Simulation summary

| Compound | Symmetry | Case | Functional | Calculated bandgap [eV] | lab value |
|---|---|---|---|---|---|
| Sc5Fe | C2/m, no. 12 | - | HSE | 0.0 | - |
| sodium strontium orthoborate | C2/m, no. 12 | - | GW (G0W0 from r2SCAN) | 6.5 | - |
| TiPtSeSTe2 | P1, no. 1 | - | optB88-vdW | 0.0 | - |
| InGa2BP4 | Pm, no. 6 | - | HSE | 1.4 | - |
| (110) Ni2Cu surface | C2/c, no. 15 | 10.7 Å film | BEEF-vdW | 0.0 | - |
| WIr2Al | - | (110) film, about 10 Å thick, with Ag for the outermost Al | optPBE-vdW | 0.0 | - |
| (110) Hf2PdAu3 surface | P4mm, no. 99 | 9.9 Å film | r²SCAN | 0.0 | - |
| CoCu3Al | I4mm | (110) surface, 5.6 Å film | HSE | 0.0 | - |
| CoPt | P4/nmm, no. 129 | - | HSE12s | 0.0 | CoPt (phase not stated): band gap = 0 eV (metallic, no gap) |
| Zn2SnSe2S2 | P2, no. 3 | - | PBEsol+D3 | 0.7 | - |
| VRh3 | Pm-3m, no. 221 | - | HSE12s | 0.0 | - |
| InGaAs2 | - | (110) film, about 8 Å thick, with Sb for the outermost As | DFT-LDA | 0.6 | - |
| (0001) Pt3Pd surface | P63/mmc, no. 194 | 4.6 Å film | HISS | 0.0 | - |
| ilmenite-type ZnSnO3 | R-3 | (11-20) surface, 5.3 Å film | GGA-PBEsol | 1.5 | bulk ZnSnO3 (R-3): optical gap = 3.7 eV (at an unstated temperature, by optical absorption) |
| Sr2IrO3 | - | (100) film, about 7 Å thick (on the ordered crystal's own axes) | HSE | 0.0 | - |
| HfTi3Ga2 | Pmc21, no. 26 | - | r2SCAN+SOC | 0.0 | - |